In experiments on HfB2 (P6/mmm), the volume is 9.90 Å³/atom (diffraction). At the SCAN level, AlB2-type hafnium diboride shows a mean atomic volume of 9.7 Å³/atom.

According to DFT (PBEsol), Sn5S2Se2Te (space group No. 160) has a mean atomic volume of 26.1 Å³/atom.

At the PET-OMat-S (machine-learned potential) level, AgTa8 (space group No. 139) shows a mean atomic volume of 18.2 Å³/atom.

According to HSE12+SOC, PdSi2 (space group No. 225) has a mean atomic volume of 15.7 Å³/atom.

In experiments on LaVO4 (P21/c), the volume is 13.90 Å³/atom (293 K, diffraction). According to DFT (PBEsol), LaVO4 (lanthanum vanadate) (space group No. 88) has a mean atomic volume of 13.2 Å³/atom.

At the DFT (PBEsol) level, InAg2Ca (space group No. 225) (at 6 GPa) shows a mean atomic volume of 19.2 Å³/atom.

According to DFT (PBEsol), NiNbGe (space group No. 139) has a mean atomic volume of 14.0 Å³/atom.

At the r2SCAN meta-GGA level, Cu2Al2S2TeSe (space group No. 8) shows a mean atomic volume of 19.6 Å³/atom.

At the PET-OMAD-S (machine-learned potential) level, Sc2SiS (space group No. 166) shows a mean atomic volume of 18.4 Å³/atom.

At the MS1 level, Zr3Mg (space group No. 25) shows a mean atomic volume of 22.9 Å³/atom.

At the HSE06 hybrid DFT level, Pt10RhIr (space group No. 139) (+3% biaxial strain in the (001) plane) shows a mean atomic volume of 15.1 Å³/atom.

In experiments on Ti3Al (P63/mmc), the volume is 16.72 Å³/atom (300 K, diffraction). At the PET-OMAD-S (machine-learned potential) level, L12 trititanium aluminide (space group No. 221) shows a mean atomic volume of 16.1 Å³/atom.